Calculated properties

DFT-r2SCAN run on scheelite-type gadolinium vanadate (remark: without LO-TO splitting) finished: maximum zone-center phonon frequency (no LO-TO splitting) = 847 cm-1; vs observed: highest zone-centre phonon = 830 cm⁻¹ (Raman)
optB88-vdW run on Hf2Rh (P-3m1) finished: N(E) within ~0.2 eV of E_F = 1.414 states/eV per atom
PET-OMat-S (machine-learned potential) run on CoNiB2 (Pmn2_1) finished: mean atomic volume = 7.9 Å³/atom
SOGGA run on MoNiGe (Imma) finished: formation energy per atom = -0.26 eV/atom
PET-OMAD-S (machine-learned potential) run on ordered ScSi0.25Ge0.75 (Cm) finished: mean atomic volume = 18.3 Å³/atom
PET-OMAD-S (machine-learned potential) run on In5Ga2Sb3As4 (R3m) finished: frequency of the lowest Γ-point optical mode (negative values denote imaginary frequencies) = 22.25 cm-1
rev-vdW-DF2 run on MgCdPbZnSe4 (I-4), uniaxially strained by +2% along [110] finished: calculated E_g (direct) = 1.963 eV
vdW-DF-cx run on TiCu2 (Cmcm) finished: mean atomic volume = 13.0 Å³/atom
DFT-PBEsol run on ordered In0.2Ga0.6Al0.2N (Imm2) finished: longitudinal sound velocity v_l (polycrystalline) = 7.160 km s⁻¹, polycrystalline transverse sound velocity = 3.956 km s⁻¹, Debye temperature Θ_D from the average sound velocity = 574.3 K
HSE06+D3(BJ) run on In2HfN2 (R-3m) finished: mean atomic volume = 16.1 Å³/atom
AM05 run on Ba2OBrI (C2/m) (remark: doubtful) finished: effective mass of electrons = 0.44 m_e
DFT-HSE06 run on Ca4N2ClI (P-6m2), at 8 GPa finished: mean atomic volume = 18.7 Å³/atom
PET-OMat-S (machine-learned potential) run on PdCo3GeSi3 (R3) (remark: without LO-TO splitting) finished: maximum zone-center phonon frequency (no LO-TO splitting) = 381 cm-1
PET-OMat-S (machine-learned potential) run on WCoIrRh (I-4m2) finished: Voigt–Reuss–Hill shear modulus = 147.3 GPa, E_VRH = 372.8 GPa, c11 = 382.3 GPa, c12 = 186.7 GPa, c13 = 205.2 GPa, c33 = 431.9 GPa
r2SCAN+rVV10 run on K2CoF2Br2 (C2/m), biaxial ε_∥ = +2%, (001) plane (remark: doubtful: the cell isn't fully relaxed) finished: net magnetic moment μ = 0.43 μB per atom
DFT-PBEsol run on molybdenum monoboride (I4_1/amd), biaxial ε_∥ = -0.8%, (100) plane finished: frequency of the lowest Γ-point optical mode (negative values denote imaginary frequencies) = 167.9 cm-1